Calculated properties

1. tetragonal InAg2Au [I4/mmm]: mBEEF density of states within about 0.2 eV of the Fermi level 0.278 states/eV per atom, mean Fermi velocity 11.88 10⁵ m/s
2. cubic AgNiTi2 [Fm-3m]: r2SCAN density of states within about 0.2 eV of the Fermi level 1.632 states/eV per atom, mean Fermi velocity 2.305 10⁵ m/s
3. IrRh5Ni3 [P31m], on the lattice of Co5IrNi3: TASK density of states within about 0.2 eV of the Fermi level 1.214 states/eV per atom
4. TaZr2CN2 [Imm2]: r2SCAN density of states within about 0.2 eV of the Fermi level 0.302 states/eV per atom, Drude plasma energy (mean over directions) 6.962 eV, resistivity times mean free path, ρλ (mean over directions) 8.926 10⁻¹⁶ Ω m²
5. monoclinic Mn2CaP2 [P2_1/m]: PBEsol (remark: doubtful) density of states within about 0.2 eV of the Fermi level 0.757 states/eV per atom, spin polarisation near the Fermi level -17.85 %, largest spin moment on one atom 1.578 μB; vs experimental value: Mn2CaP2 (P-3m1): ordered moment 4.2 μB (single crystal, for Mn, 6 K, single-crystal neutron diffraction)
6. ThSi2-type YSi2 [I41/amd], +3% uniaxial strain along [100], other dimensions held: HSE06 density of states within about 0.2 eV of the Fermi level 0.298 states/eV per atom, energy relative to the unstrained cell 5.889 meV/atom, uniaxial stress, positive in tension 3.349 GPa
7. monoclinic Ta4CN3 [P2/m]: HSE12 density of states within about 0.2 eV of the Fermi level 0.228 states/eV per atom
8. Au5Al3 [Cmmm]: PBEsol density of states within about 0.2 eV of the Fermi level 0.229 states/eV per atom